Computed values

r²SCAN run on La3PdO6 (space group R-3) finished: E_hull = 93 meV/atom, E_coh = 6.15 eV/atom, crystal density = 6.63 g/cm3
r²SCAN run on 4H-SiC finished: mn* parallel to the (001) plane = 0.38 m₀, effective mass of electrons along the crystallographic c axis = 0.34 m₀; vs observed: electron mass = 0.42 m_e (4H, in the basal plane, axially averaged analysis, ODCR), electron mass = 0.33 m_e (4H, along c, optically detected cyclotron resonance)
r2SCAN+U run on PbNpP₂O₈ (space group R3̄) finished: neptunium 5f occupation number per atom = 3.7, DOS-weighted average of E − E_VBM over occupied Np 5f states = -0.73 eV, phosphorus 3p occupation number per atom = 1.0, DOS-weighted average of E − E_VBM over occupied P 3p states = -5.44 eV, oxygen 2p occupation number per atom = 4.9, DOS-weighted average of E − E_VBM over occupied O 2p states = -3.12 eV
r2SCAN+U run on Zn3CoO4 (space group Pmn21) finished: elastic constant C44 = 35.9 GPa, elastic constant C55 = 36.0 GPa, elastic constant C66 = 39.0 GPa
r²SCAN run on LaAsS₃ (space group P2₁/m) finished: electron effective mass for density of states calculations = 0.59 m₀, effective conduction band density of states (300 K) = 1.1e+19 per cm³, ΔE to next CB = 0.39 eV, hole effective mass mh* = 0.76 m₀, mh* (DOS) = 1.5 m₀, VB effective density of states at 300 K = 4.7e+19 per cm³
r2SCAN+rVV10 run on HgTmFrSe₃ (space group Cmcm) finished: energy offset between the first and second valence bands = 0.06 eV
r²SCAN run on AuOCl (space group R-3) finished: Bader partial charge averaged over Au sites = 1.13 e, Bader partial charge averaged over O sites = -0.79 e, Bader partial charge averaged over Cl sites = -0.34 e
r²SCAN run on NbZr₃N (space group Pm3̄m) finished: interband imaginary permittivity ε″ at 0.5 eV = 24, interband imaginary permittivity ε″ at 0.75 eV = 32, interband imaginary permittivity ε″ at 1 eV = 45, interband imaginary permittivity ε″ at 1.25 eV = 44, interband imaginary permittivity ε″ at 1.5 eV = 30, interband imaginary permittivity ε″ at 2 eV = 21
r²SCAN run on IrRhSrAs₂ (space group I4̄m2) (remark: metallic, and in good metals electrons carry most of the heat) finished: bulk-to-shear modulus ratio = 2.70, longitudinal sound velocity = 3.98 km/s, shear wave velocity = 1.98 km/s, Debye sound velocity vD = 2.22 km/s, T_Debye = 243 K, κ_min = 0.60 W m⁻¹ K⁻¹
r²SCAN run on Mn3RhAl4 (space group P2/m) finished: shear modulus G = 65.2 GPa, Young's modulus = 163 GPa, lateral contraction ratio ν = 0.25, crystal density = 5.71 g/cm3, incompressibility K = 107 GPa, Ranganathan–Ostoja-Starzewski anisotropy index = 4.4
r²SCAN run on LiIr5Be6 (space group Immm) finished: absorptive part ε2 of the interband dielectric function averaged from 800 to 2500 nm = 31
r²SCAN run on InNiNb (space group I4mm) finished: first-neighbor distance r(Nb–Ni) = 2.63 angstrom, first-neighbor distance r(Ni–In) = 2.72 angstrom
r²SCAN run on Al₅Ni₂Ba (space group Immm) finished: ħω_p = 4.42 eV, rms Fermi velocity ⟨v_F²⟩^(1/2) = 6.75 ×10⁵ m/s, λ × ρ0 = 18.3 ×10⁻¹⁶ Ω m², lowest free-carrier plasma energy = 3.65 eV, maximum plasma frequency = 5.58 eV, product of resistivity and electron mean free path along the most favourable axis = 12.0 ×10⁻¹⁶ Ω m²
r²SCAN run on NpPa₃Tl₄O₁₂ (space group Im3̄m) finished: formation enthalpy = -2.85 eV/atom
r²SCAN run on Mg2Ni (space group I4/mmm) finished: magnetic moment = 0.11 μB per atom
r2SCAN+rVV10 run on Au₂BaSiSe₃S (space group P1) finished: bulk-to-shear modulus ratio = 3.15, longitudinal sound velocity = 2.77 km/s, shear wave velocity = 1.31 km/s, Debye sound velocity vD = 1.47 km/s, T_Debye = 147 K, κ_min = 0.34 W m⁻¹ K⁻¹
r²SCAN run on La₃Si₄ (space group Cmcm) finished: Bader partial charge averaged over La sites = 1.33 e, Bader partial charge averaged over Si sites = -1.00 e
r2SCAN+rVV10 run on AuTeCl₇ (space group P1̄) finished: K0 = 11 GPa
r2SCAN+rVV10 run on Rb4LaAc3S8 (space group R-3m) finished: zz component of the La electric-field-gradient tensor in its principal axis system = 5.58 ×10²¹ V/m², electric field gradient asymmetry η at the lanthanum nucleus = 0.00, magnitude of e²qQ/h at the La site = 27.8 MHz, frequency of the uppermost La NQR line = 5.95 MHz, zz component of the Ac electric-field-gradient tensor in its principal axis system = 15.6 ×10²¹ V/m², electric field gradient asymmetry η at the actinium nucleus = 0.18
r2SCAN+rVV10 run on PbCs₂As₂S₆ (space group P3̄m1) finished: DOS at the Fermi level = 0.031 per eV per atom
r²SCAN run on In₅Rh₂La (space group Immm) finished: indium 5s occupation number per atom = 1.0, centre of gravity of the occupied In 5s states with respect to the Fermi energy = -5.87 eV, indium 5p occupation number per atom = 2.0, centre of gravity of the occupied In 5p states with respect to the Fermi energy = -3.23 eV
r²SCAN run on V₃SiC (space group Pnma) finished: bulk resistivity times mean free path along the axis where the product is largest = 28.8 ×10⁻¹⁶ Ω m²
r2SCAN+rVV10 shifted to the HSE06 gap run on RbNaOsCl6 (space group C2) finished: long-wavelength limit of the optical refractive index n∞ = 1.78, ion-clamped dielectric constant = 3.18, index of refraction n for 589 nm light = 1.90, zero-frequency electronic birefringence Δn(0) = 0.029, optical anisotropy Δn (589 nm) = 0.085, direct absorption onset at α = 1 μm⁻¹ = 1.67 eV
r2SCAN+rVV10 shifted to the HSE06 gap run on Cs4CaCd3Br12 (space group Im-3m) finished: long-wavelength limit of the optical refractive index n∞ = 1.87, ion-clamped dielectric constant = 3.49, index of refraction n for 589 nm light = 1.92, Abbe number Vd = 21, direct absorption onset at α = 1 μm⁻¹ = 3.35 eV, computed E_onset − Eg = 0.43 eV